Computed values

crystal & symmetry & case & method & Pourbaix decomposition energy at pH 1 and 0.3 V [eV per atom] & dissolved plus gaseous atom fraction on an O- and H-free basis (pH = 1, E = 0.3 V) [%] & PBR based on oxygen-containing solid products (pH 1, 0.3 V) \\
\hline
HfZr5N5 & C2/m & pH: 1 & a Pourbaix diagram (r²SCAN, with tabulated energies of ions and oxides) & 2.44 & 46 & 1.5 \\
orthorhombic titanium iridium silicide (TiIrSi) & Pnma & pH: 1 & a Pourbaix diagram (r²SCAN, with tabulated energies of ions and oxides) & 2.53 & 67 & 0.0 \\